PBEsol+D3(BJ) run on CuSi in Immm, #71 finished: cell volume per atom = 13.3 A^3/atom
GGA-PBEsol run on AuGa2MnRh2Ti2 in P-4m2, #115, cell parameters taken from Ti2MnRh2CuGa2 finished: elastic stiffness c33 = 316.4 GPa, elastic stiffness c44 = 122.8 GPa, ν_VRH = 0.355, longitudinal sound speed in the polycrystalline material = 5.789 km/s, vt (polycrystal) = 2.743 km/s, Debye characteristic temperature from elastic data = 388.3 K
r2SCAN meta-GGA run on AuCd-type MoPt, under uniaxial strain of -0.5% in the [100] direction finished: electronic density of states near the Fermi level (within about 0.2 eV) = 0.659 states/eV per atom, mean Fermi velocity ⟨vF⟩ = 3.993 10⁵ m/s, strain energy per atom = 0.605 meV atom⁻¹, tension-positive uniaxial stress = -2.571 GPa
rVV10 run on ReS4Sn in C2/m, #12 finished: electronic density of states near the Fermi level (within about 0.2 eV) = 0.642 states/eV per atom, spin polarisation near the Fermi level = 42.74 %, largest single-site spin moment (m_max) = 0.661 μB
rMS-RPBEl run on GaN6Sc4Y in P3m1, #156 finished: hole eff. mass (directional harmonic avg.) = 0.626 m_e
CHGNet 0.3.0 (machine-learned potential) run on tetragonal LaO4V in I41/amd, #141, under biaxial strain of +2.25% in the (001) plane finished: cell volume per atom = 16.0 A^3/atom; vs experiment: unstrained LaO4V (P21/c): volume 13.91 Å³/atom (diffraction)
MACE-MPA-0 (machine-learned potential) run on HfVCr2N2 in Amm2 (remark: without LO-TO splitting) finished: highest-frequency Γ mode without LO–TO splitting = 572 cm^-1
revTPSS run on cubic SrVO3 in Pm-3m, +6.75% shear strain between [110] and [001] (remark: doubtful) finished: strain energy per atom = 19.20 meV atom⁻¹, shear stress = 8.019 GPa